Calculated properties

Within DFT (r2SCAN), La2Pb5Sn3 (No. 65) is found to have a calculated band gap of 0.00 eV. AlCrVO7 (No. 2) was studied in hybrid DFT (HSE06), where its calculated band gap equals 3.61 eV. Within hybrid DFT (HSE06), Sc2MoN4 (No. 62) is found to have a calculated band gap of 2.89 eV. RbMg6AlGe3O13(OH)F (No. 2) was studied in hybrid DFT (HSE06), where its calculated band gap equals 5.10 eV. Sr3Gd(BO3)3 (No. 148) was studied in hybrid DFT (HSE06), where its calculated band gap equals 5.96 eV. Within hybrid DFT (HSE06), NaSr3SbO6 (C2) is found to have a calculated band gap of 3.95 eV. Within hybrid DFT (HSE06), Rb2MgZn2Si2H10 (C2/c) is found to have a calculated band gap of 3.04 eV. Within hybrid DFT (HSE06), InTe (No. 12) is found to have a calculated band gap of 1.38 eV. Experiment gives InTe (tetragonal TlSe-type, I4/mcm) a band gap of 0.4 eV (77 K, scanning tunnelling spectroscopy). BaLaAgTe3 (No. 63) was studied in hybrid DFT (HSE06), where its calculated band gap equals 1.57 eV. Within DFT (r2SCAN), Zr2MoMnGe2 (No. 115) is found to have a calculated band gap of 0.00 eV. CsCuTeS3 (P213) was studied in hybrid DFT (HSE06), where its calculated band gap equals 2.71 eV. Experimentally, CsCuTeS3 (cubic) has a band gap of 2.15 eV. Ag16Mg7PdSi8Se32 (No. 8) was studied in HSEsol, where its calculated band gap equals 0.91 eV. Within hybrid DFT (HSE06), HgW2S4 (No. 164) is found to have a calculated band gap of 0.27 eV. Within DD-RSH-CAM with spin-orbit coupling, CuInTe2 (I-42d) is found to have a calculated band gap of 1.08 eV. When it is measured, the band gap is 1.0 eV. Na3BiTe3 (P213) was studied in hybrid DFT (HSE06), where its calculated band gap equals 1.86 eV. LaPtAu (Pmma) was studied in hybrid DFT (HSE06), where its calculated band gap equals 0.00 eV. Li5AlF8 (No. 26) was studied in hybrid DFT (HSE06), where its calculated band gap equals 10.17 eV. Within hybrid DFT (HSE06), ScSCl (No. 59) is found to have a calculated band gap of 3.07 eV. La4Zn2TaVO12 (No. 2) was studied in hybrid DFT (HSE06), where its calculated band gap equals 3.11 eV. BaCaHfO4 (Pnma) was studied in hybrid DFT (HSE06), where its calculated band gap equals 5.37 eV. K12Hg2BiTe5 (No. 166) was studied in hybrid DFT (HSE06), where its calculated band gap equals 1.76 eV. ZrAgHg (No. 62) was studied in DFT (r2SCAN), where its calculated band gap equals 0.00 eV. Na2WO4 (No. 227) was studied in DD-r2SCANH with spin-orbit coupling, where its calculated band gap equals 8.88 eV. Within r2SCAN+rVV10, Be4Sb2Te3 (No. 141) is found to have a calculated band gap of 1.06 eV. Within hybrid DFT (HSE06), Rb5Gd2Sc3O10 (No. 63) is found to have a calculated band gap of 5.02 eV. Within hybrid DFT (HSE06), InGa2N3 (No. 36) is found to have a calculated band gap of 1.99 eV. Within DFT (r2SCAN), Pa2SnO6 (No. 63) is found to have a calculated band gap of 2.50 eV. Ba2BiTaO6 (R-3) was studied in hybrid DFT (HSE06), where its calculated band gap equals 3.59 eV. In the lab, Ba2BiTaO6 (R-3) shows a band gap of 3.2 eV (film, 40 nm, optical absorption). AcI3 (P63/mmc) was studied in hybrid DFT (HSE06), where its calculated band gap equals 2.95 eV. K2NiF4-type CaNdAlO4 (No. 107) was studied in hybrid DFT (HSE06) (remark: 4f levels left out), where its calculated band gap equals 4.61 eV. Within hybrid DFT (HSE06), double perovskite Ca2MgWO6 is found to have a calculated band gap of 4.87 eV. LiSr2Nb5O10 (No. 36) was studied in DD-RSH-CAM with spin-orbit coupling, where its calculated band gap equals 2.20 eV.